At the revPBE level, Bi4Si3O12 (I-43d) shows a static dielectric constant of 16.1. As measured, Bi4Si3O12 (I-43d) has a static permittivity of 13.3 (ceramic, at 15 GHz, tape sintered at 900 C).
At the vdW-DF2 level, CsBi4Te6 (C2/m) shows a lattice constant a of 54.737 Å, a lattice constant b of 4.619 Å, a lattice constant c of 15.062 Å and a cell angle β of 100.72 degrees. Experimentally, it has a = 51.92, b = 4.402, c = 14.512 Å (single crystal, 293 K, single-crystal X-ray diffraction, on the paper's own axes).
According to CAM-B3LYP, ferberite (FeWO4) (P2/c) (r2SCAN+U relaxed structure) has a theoretical band gap of 5.57 eV.
At the PBE level, Tm2CdS4 (Fd-3m) shows a volume of 24.9 Å³/atom.